| Crystal | Space group | Functional | Remark | Volume [Å^3/atom] | experimental value |
|---|---|---|---|---|---|
| KSbSe₂ | P2/c, no. 13 | PET-MAD-S 1.6 (machine-learned potential) | - | 33 | KSbSe2 (P-1): volume = 30.48 Å³/atom (diffraction) |
| Na4Ni2AlGaF14 | C2/m | GGA-PBEsol | not the ground state | 12 | - |